Computed values

EAM (force field) gives intermetallic Pd2Au7 in P-31m an atomic volume of 16.5 A^3/atom.
rMS-RPBEl predicts that Sr2Au in I4/mmm has an atomic volume of 37.5 A^3/atom.
GFN1-xTB (tight binding) gives SnBi2Se2Te2 in R3m (-1.6% biaxial strain in the (0001) plane) an atomic volume of 26.3 A^3/atom.
mBEEF predicts that Nb3TaC2P2 in P3m1 has an atomic volume of 13.3 A^3/atom.
PBEsol gives CeMg2Si2-type Pd2BaAs2 an atomic volume of 21.2 A^3/atom.
In the lab, CuLaO2 (R-3m) shows a volume of 18.10 Å³/atom (diffraction). PBEsol predicts that delafossite CuLaO2 has an atomic volume of 17.7 A^3/atom.
optPBE-vdW predicts that intermetallic V5Ir in Cmmm has an atomic volume of 13.5 A^3/atom.
HSE06 gives intermetallic CaNi2LiZn2 in P-3m1 an atomic volume of 16.7 A^3/atom.
PET-OMat-S (machine-learned potential) predicts that ScGa2N3 (scandium gallium nitride) in Immm has an atomic volume of 10.4 A^3/atom.
PBEsol gives intermetallic ZrTiCu in P4/mmm an atomic volume of 16.8 A^3/atom.
In experiments on CaAuP (P63/mmc), the volume is 20.47 Å³/atom (diffraction). LDA predicts that CaAuP (calcium gold phosphide) in P6_3/mmc has an atomic volume of 19.6 A^3/atom.
BEEF-vdW gives intermetallic HfZrIn in P4/nmm (biaxially strained by -3.6% in the (110) plane) an atomic volume of 22.3 A^3/atom.
HSE06 predicts that Zn4CsP2As in P4/mmm has an atomic volume of 22.6 A^3/atom.
vdW-DF2 predicts that intermetallic CaAg3Al2 in Cmmm has an atomic volume of 21.5 A^3/atom.
As measured, Ca3NP (Pm-3m) has a volume of 21.16 Å³/atom (diffraction). MACE-MPA-0 (machine-learned potential) gives Ca3NP in P6_3/mmc an atomic volume of 21.7 A^3/atom.
PBEsol gives Mg3AlB8 (magnesium aluminum boride) in P6/mmm an atomic volume of 9.2 A^3/atom.
r2SCAN+D3(BJ)-ATM gives Fr2NaGaCl5F in I4mm an atomic volume of 26.4 A^3/atom.
r2SCAN predicts that Al4NP3 in Amm2 (biaxially strained by +0.75% in the (001) plane) has an atomic volume of 17.7 A^3/atom.
Measurements on HfB2 (P6/mmm) find a volume of 9.90 Å³/atom (diffraction). PBEsol gives AlB2-type HfB2 in P6/mmm an atomic volume of 9.7 A^3/atom.
r2SCAN gives PbK2SeTe in P2_1/m an atomic volume of 41.3 A^3/atom.
r2SCAN+SOC predicts that intermetallic ZnIr2Sn2 in P-3m1 has an atomic volume of 18.1 A^3/atom.
rVV10 predicts that GaIn3Se3S in Cm (under an applied pressure of 6 GPa) has an atomic volume of 25.0 A^3/atom.
LC-ωPBE predicts that LaKSi2O6 in Fm-3m has an atomic volume of 9.7 A^3/atom.
PET-OMat-S (machine-learned potential) predicts that Co2Fe3 in C2/m (-2.4% biaxial strain in the (001) plane) has an atomic volume of 11.1 A^3/atom.